Computed values

ZrSiO4 (space group P2, No. 3) / PBEsol / ΔH_f: -3.1 eV atom⁻¹; vs experiment: ZrSiO4 (α, I41/amd): formation enthalpy = -2031.2 kJ/mol (298 K)
CuInI4 (space group P-3m1, No. 164) / PBE+D3(BJ) / average volume per atom: 31 A^3/atom
FeCoGa2 (space group P4/mmm) / WC / D(E) averaged from about 0.2 eV below to about 0.2 eV above E_F: 0.735 states/eV per atom / average Fermi velocity: 2.700 10⁵ m/s / spin polarization near the Fermi level: -48.66 % / maximum local spin moment: 0.443 μB
pyrophanite (MnTiO3), shear strain of +1.12% between the [1-100] and [11-20] directions / PBE / mean nearest-neighbour distance: 1.932 Å / minimum distance from Ti to its nearest neighbors: 1.890 Å / maximum first-shell Ti–neighbour separation r_max: 2.122 Å
spinel MnFe2O4 (space group Fd-3m, No. 227) / PBE / average volume per atom: 11 A^3/atom; vs experiment: volume = 10.96 Å³/atom (diffraction)
InGaAl2S6 (space group P-3m1) / PBE+D2 / theoretical lowest direct bandgap: 1.066 eV
ScH2F (space group P4/mmm) / WC / directionally averaged hole effective mass (harmonic mean): 0.643 m₀
InGaS2 (space group P63mc, No. 186), in the unit cell of InGaSe2 / PET-OMat-S+D3(BJ) (machine-learned potential) / wavenumber of the lowest-lying optical phonon at the Brillouin zone centre (negative if imaginary): 13.91 cm^-1
InAlAsP (space group Pmm2, No. 25), -1% uniaxial deformation along [100] / PET-OMAD-S (machine-learned potential) / average volume per atom: 24 A^3/atom
Sc4GaAl3N8 (space group Pm, No. 6), -1% uniaxial deformation along [100] / PBEsol / maximum first-shell Al–neighbour separation r_max: 2.172 Å / mean transverse strain ε_trans: 0.217 %
InBi (space group P4/nmm, No. 129) / PBE+D3(BJ) / D(E) averaged from about 0.2 eV below to about 0.2 eV above E_F: 0.264 states/eV per atom / average Fermi velocity: 6.754 10⁵ m/s / orientationally averaged unscreened plasma frequency: 4.024 eV / intraband plasma frequency ω_p (E ∥ ab): 4.340 eV / (ρλ)_avg over directions: 29.05 10⁻¹⁶ Ω m² / (ρλ)_ab: 25.75 10⁻¹⁶ Ω m²
HfZrSi2O8 (space group Amm2, No. 38) / SCAN / electron band mass: 0.41 m₀
KRbAu2 (space group Fm-3m, No. 225) / PBEsol / ΔH_f: 0.0 eV atom⁻¹
SnGeSiN4 (space group Pm, No. 6) / r2SCAN / theoretical VBM–CBM gap: 1.9 eV
Ni2AlSe2 (space group I4/mmm, No. 139), in the unit cell of Ni2TlSe2 / PBE / D(E) averaged from about 0.2 eV below to about 0.2 eV above E_F: 1.013 states/eV per atom / orientationally averaged unscreened plasma frequency: 3.799 eV / intraband plasma frequency ω_p (E ∥ ab): 4.216 eV / c-axis Drude plasma frequency: 2.783 eV / (ρλ)_avg over directions: 12.17 10⁻¹⁶ Ω m² / (ρλ)_ab: 10.07 10⁻¹⁶ Ω m²
MnLi2Sn (space group Fm-3m, No. 225) / PW91 / theoretical VBM–CBM gap: 0.0 eV